DFT results

* Sr₂Cu(HSeO₃)₂(SeO₃)₂ [P-1, No. 2]: r2SCAN+U atomic volume 14.3 Å³ per atom
* Dy₃Ga₅ intermetallic [Pnma, No. 62]: r2SCAN atomic volume 20.8 Å³ per atom
* C4H16Br6N2Sn [Pnnm]: r2SCAN+rVV10 atomic volume 14.1 Å³ per atom
* Mo₂FePt intermetallic [P4/mmm, No. 123]: r2SCAN atomic volume 14.3 Å³ per atom
* ScRuSbO₆ [P4₂nm, No. 102]: r2SCAN atomic volume 11.4 Å³ per atom
* Rb₃V₃O₈ (rubidium vanadium oxide) [P-3m1, No. 164]: r2SCAN+U atomic volume 15.8 Å³ per atom
* TiTaAuC (titanium tantalum gold carbide) [R3m, No. 160]: r2SCAN atomic volume 14.3 Å³ per atom
* BaAgZn intermetallic [P6₃/mmc, No. 194]: r2SCAN atomic volume 28.9 Å³ per atom
* Ca3CuIn3Si2 [P-62m]: r2SCAN atomic volume 22.4 Å³ per atom
* Ba2SrPd9 [R-3m]: r2SCAN atomic volume 20.0 Å³ per atom
* La₂Ir intermetallic [Pnma, No. 62]: r2SCAN atomic volume 28.3 Å³ per atom
* Cu3AmS3 [P-31m]: r2SCAN atomic volume 18.0 Å³ per atom
* Sc5RuIn4 [P4/mmm]: r2SCAN atomic volume 21.2 Å³ per atom
* Cs₂CoPd₃F₁₂ (cesium cobalt palladium fluoride) [P-1, No. 2]: r2SCAN+U atomic volume 16.9 Å³ per atom
* CaLa₂Pd intermetallic [Pnma, No. 62]: r2SCAN atomic volume 32.6 Å³ per atom
* Sc2V4Al3C3 [C2/c]: r2SCAN atomic volume 13.3 Å³ per atom
* Eu3Ga8 [Immm]: r2SCAN atomic volume 21.9 Å³ per atom [experiment: volume = 22.66 Å³/atom (diffraction)]
* Mg₃AuGa₃ intermetallic [C2/m, No. 12]: r2SCAN atomic volume 18.9 Å³ per atom
* NaUNpS4 [Imma]: r2SCAN+rVV10 atomic volume 27.9 Å³ per atom
* MgAgP (magnesium silver phosphide) [P6₃/mmc, No. 194]: r2SCAN atomic volume 18.1 Å³ per atom
* ZnCrSnS₄ (zinc chromium tin sulfide) [Imma, No. 74]: r2SCAN atomic volume 20.0 Å³ per atom
* TiAu₃Zn₂ intermetallic [P4/mmm, No. 123]: r2SCAN atomic volume 16.1 Å³ per atom
* KAu(IO₃)₄ [C2, No. 5]: r2SCAN atomic volume 16.3 Å³ per atom
* Ba2IrCu [Amm2]: r2SCAN atomic volume 29.7 Å³ per atom